DFT results

With PBE, we obtain for Mg$_3$Y$_{16}$Ni$_4$Al (space group R3m) a maximum local spin moment of 0.000 μ_B.
Calculations on NaAgSc$_2$Te$_2$Se$_2$ (space group P4/mmm) (shear strain of +3.6% between the [110] and [001] directions) with PBEsol yield a density of states N(E) averaged over approximately E$_F$ ± 0.2 eV of 0.264 states/eV per atom, an E(ε) − E(0) of 1.505 meV per atom and a shear stress component of 0.600 GPa.
With PBE, we obtain for β-cristobalite silicon dioxide (space group I$\bar{4}$2d) (+1.5% biaxial strain parallel to (001), zero out-of-plane strain) an average nearest-neighbor distance ⟨d$_{NN}$⟩ of 1.626 Å, a shortest center-to-vertex distance in the Si coordination polyhedron of 1.626 Å and a distance from silicon to the furthest atom in its first coordination sphere of 1.626 Å.
With AM05, we obtain for CdMgV2O7 (space group C2) an electron effective mass m* of 2.38 m₀.
With HSE06, we obtain for Cs$_3$Cl$_2$Br (space group Immm) (uniaxial [100] strain of -1.2%) a computed lowest direct band-gap energy E$_{dir}$ of 5.816 eV.
Calculations on MgCdS2 (space group R3m) (+2% biaxial strain in the (0001) plane) with PET-OMat-S (machine-learned potential) (remark: without LO-TO splitting) yield an ω$_{max}$(Γ) of 317 cm^-1.
With PET-OMAD-S+D3(BJ) (machine-learned potential), we obtain for Y$_2$GaInN$_4$ (space group Cm) an atomic volume of 12.6 Å^3/atom.
Calculations on AgNa$_3$O$_2$ (space group R$\bar{3}$m) with PBEsol yield an electron effective mass m* of 0.77 m₀.
With PBEsol+SOC, we obtain for MgLiBi (space group F$\bar{4}$3m) a lowest optical phonon frequency at Γ (imaginary shown as negative) of 124.3 cm^-1.
Calculations on ScInSi$_2$O$_7$ (space group C2) (biaxial ε$_∥$ = +1%, (001) plane) with SevenNet-l3i5 (machine-learned potential) yield an atomic volume of 12.3 Å^3/atom.
Calculations on HfZrTi2O8 (space group Cmm2) (-0.5% uniaxial strain along [100]) with AM05 yield a directional harmonic mean hole mass ⟨1/m$_h$*⟩⁻¹ of 2.136 m₀.
Calculations on NiCoIn (space group P3m1) with SevenNet-0 (machine-learned potential) yield an elastic tensor component C$_{11}$ of 200.7 GPa, an elastic tensor component C$_{12}$ of 136.7 GPa, an elastic tensor component C$_{13}$ of 110.9 GPa, an elastic tensor component C$_{33}$ of 201.3 GPa and an elastic tensor component C$_{44}$ of 9.49 GPa.
With PET-OMat-S (machine-learned potential), we obtain for NbPt$_2$Ti$_3$ (space group Pmc2$_1$) a bulk modulus B$_0$ of 149 GPa.
Calculations on cubic antiperovskite Ca$_3$NP with LDA yield a computed lowest direct band-gap energy E$_{dir}$ of 0.549 eV.
With PBE, we obtain for B2 CdAg an elastic tensor component C$_{44}$ of 46.15 GPa and a VRH Poisson's ratio of 0.395.
With PET-OMat-S (machine-learned potential), we obtain for NiV2S4 (space group C2/m) (+3.38% shear strain between [100] and [010]) an E(ε) − E(0) of 2.135 meV per atom and a shear stress component of 1.342 GPa.
Calculations on TaMn$_2$ (space group P6$_3$/mmc) (biaxial ε$_∥$ = -0.8%, (0001) plane) with PBEsol yield an atomic volume of 12.6 Å^3/atom. Experimentally, unstrained TaMn2 (P63/mmc) has a volume of 13.26 Å³/atom (diffraction).
Calculations on GaAl$_2$Sb$_2$As (space group Imm2) (biaxial ε$_∥$ = +1%, (001) plane) with HSE06@PBE yield a computed E$_g$ of 1.11 eV.
Calculations on As$_2$FeGaO$_6$ (space group R3) with revPBE yield a net magnetization of 0.50 Bohr magnetons per atom.
With PBEsol, we obtain for La$_2$NiAlO$_6$ (space group R$\bar{3}$) a density of states N(E) averaged over approximately E$_F$ ± 0.2 eV of 0.294 states/eV per atom, a spin polarization near the Fermi level of 99.91 % and a maximum local spin moment of 0.791 μ_B.
Calculations on MnCo$_3$ (space group Cmmm) with MEAM (force field) yield a lowest optical phonon frequency at Γ (imaginary shown as negative) of 41.39 cm^-1.
With r²SCAN, we obtain for In$_4$P$_3$As (space group R$\bar{3}$m) (biaxial ε$_∥$ = -1.6%, (10$\bar{1}$0) plane) a density of states N(E) averaged over approximately E$_F$ ± 0.2 eV of 0.447 states/eV per atom.
With MACE-MPA-0 (machine-learned potential), we obtain for AuNiSn$_2$ (space group P$\bar{3}$1m) a G$_{VRH}$ of 28.98 GPa, a Young's modulus (Voigt–Reuss–Hill average) of 78.19 GPa, an elastic tensor component C$_{11}$ of 117.4 GPa, an elastic tensor component C$_{12}$ of 77.97 GPa, an elastic tensor component C$_{13}$ of 54.70 GPa and an elastic tensor component C$_{33}$ of 170.8 GPa.
Calculations on SnGe$_2$SiO$_8$ (space group C2/m) (biaxial ε$_∥$ = +1%, (001) plane) with r²SCAN yield a lattice parameter a of 8.870 Å, a lattice constant b of 5.910 Å, a cell length c of 4.425 Å, a density of 6.015 g cm⁻³, an average nearest-neighbor distance ⟨d$_{NN}$⟩ of 1.848 Å and a shortest center-to-vertex distance in the O coordination polyhedron of 1.781 Å.
With PBEsol, we obtain for NbW$_6$MoPt$_4$ (space group Pm) (+2% biaxial strain parallel to (010), zero out-of-plane strain) an average nearest-neighbor distance ⟨d$_{NN}$⟩ of 2.714 Å, a shortest center-to-vertex distance in the Pt coordination polyhedron of 2.675 Å and a distance from platinum to the furthest atom in its first coordination sphere of 3.107 Å.
Calculations on PbCaSb$_4$O$_{12}$ (space group P$\bar{3}$1m) with vdW-DF-C09 yield a computed E$_g$ of 2.45 eV.
Calculations on CuIn2AsS2 (space group I-4m2) (on the lattice of CuIn2SbS2) with PBE+D3(BJ) (remark: doubtful: differences from other cells or methods may come from unequal k-meshes, smearings or other settings) yield a lowest optical phonon frequency at Γ (imaginary shown as negative) of -34.91 cm^-1.
Calculations on SrAl$_2$PbO$_6$ (space group P4/mmm) with SevenNet-l3i5 (machine-learned potential) yield a G$_{VRH}$ of 56.79 GPa, a Young's modulus (Voigt–Reuss–Hill average) of 152.4 GPa, an elastic tensor component C$_{11}$ of 217.3 GPa, an elastic tensor component C$_{12}$ of 139.9 GPa, an elastic tensor component C$_{13}$ of 124.4 GPa and an elastic tensor component C$_{33}$ of 234.3 GPa.
Calculations on PtNiAl$_3$ (space group P3m1) with LDA (remark: doubtful: it includes the strain energy of another functional's geometry) yield a formation enthalpy of -0.80 eV atom⁻¹.
Calculations on HfTaO$_4$ (space group P2$_1$/c) with SevenNet-0 (machine-learned potential) yield a bulk modulus B$_0$ of 201 GPa.
Calculations on Sn$_3$Bi$_2$ (space group Pn$\bar{3}$m) (uniaxial [111] strain of +3%) with PBE yield a lattice parameter a of 7.324 Å, a density of 6.553 g cm⁻³, an average nearest-neighbor distance ⟨d$_{NN}$⟩ of 3.167 Å, a shortest center-to-vertex distance in the Bi coordination polyhedron of 3.166 Å, a distance from bismuth to the furthest atom in its first coordination sphere of 3.184 Å and an average lateral strain of -1.484 %.
With PBEsol, we obtain for hexagonal Co2Ge (space group P63/mmc) (at 10 GPa) an atomic volume of 10.7 Å^3/atom.